Computed values

formula, space group, system, functional, result, lab value
Bi2Te3, R-3m, at 4.5 GPa, SevenNet-0+D3(BJ) (machine-learned potential), elastic constant C44 31.95 GPa, "Bi2Te3 (R-3m) at ambient pressure: C44 27.38 GPa (single crystal, 300 K)"
WMo, Cmmm, -, DFT-PBE, formation energy 0.00 eV/atom, -
PtSc5Sb3, P6_3/mcm, "under biaxial strain of +3% in the (0001) plane, other dimensions fixed", DFT-PBE, calculated band gap 0.00 eV, -
MoWO6, Cmm2, -, PET-OMAD-S (machine-learned potential), volume 14.0 Å³/atom, -
Zr2PbBaO6, Pmm2, -, DFT-PBEsol, calculated band gap 3.32 eV, -
Al2ScYN4, Pmm2, (100)-plane biaxial strain: -2.25%, LAK, calculated smallest direct gap 1.597 eV, -
3C-silicon carbide, F-43m, (001)-plane biaxial strain: +1.5%, DFT (r2SCAN), volume 10.6 Å³/atom, unstrained SiC (F-43m): volume 10.35 Å³/atom (diffraction)
yttrium dialuminide, Fd-3m, (001)-plane biaxial strain: -0.5%, DFT-PBE, "density of states within about 0.2 eV of the Fermi level 0.591 states/eV per atom; energy relative to the unstrained cell 0.650 meV/atom; mean in-plane stress, positive in tension -0.988 GPa", -